Simulation summary

Ag1 Cu1 Ni1 Sn1 (space group F-43m) / DFT-PBE / volume: 15.4 Å³ per atom
ordered Si0.5Sn0.375Ge0.125 (space group P-43m) / DFT-PBE / volume: 26.4 Å³ per atom
germanium nitride (space group I-43d) / SevenNet-0 (machine-learned potential) / volume: 11.6 Å³ per atom
Ag2 Au3 Pt5 (space group P1) / DFT-PBEsol / volume: 15.8 Å³ per atom
AlBN2 (space group Cm) / DFT-PBEsol / volume: 8.6 Å³ per atom
ordered Sb2Se1.5Te1.5 (space group Pmn2_1) / PBE+D3(BJ) / volume: 28.8 Å³ per atom
GaAlO3 (space group R-3) / PBE+D3(BJ) / volume: 9.3 Å³ per atom
Na2TaAsO6 (space group R-3) / DFT-PBE / volume: 10.9 Å³ per atom
Ba2 K5 Sb3 (space group I4/mmm) / DFT-PBEsol / volume: 42.9 Å³ per atom
ordered Mg0.2Zn0.2Cd0.6O (space group Cm) / DFT-PBEsol / volume: 14.3 Å³ per atom
sodium germanate (space group Cmc2_1) / DFT-PBE / volume: 14.4 Å³ per atom [measured: volume 13.78 Å³/atom (diffraction)]
Fe2 Mn1 (space group I4/mmm) / MEAM (force field) / volume: 12.0 Å³ per atom
zinc-blende silicon carbide / PET-MAD-S 1.6+D3(BJ) (machine-learned potential) / volume: 10.2 Å³ per atom [measured: volume 10.35 Å³/atom (diffraction)]
Mo1 O9 Re2 (space group P-3m1) / PET-MAD-S 1.6 (machine-learned potential) / volume: 13.3 Å³ per atom
ordered Ba0.5Sr0.5HfO3 (space group Cmmm) / MACE-MPA-0 (machine-learned potential) / volume: 14.5 Å³ per atom
titanium orthosilicate (space group Pmc2_1) / DFT-PBEsol / volume: 18.7 Å³ per atom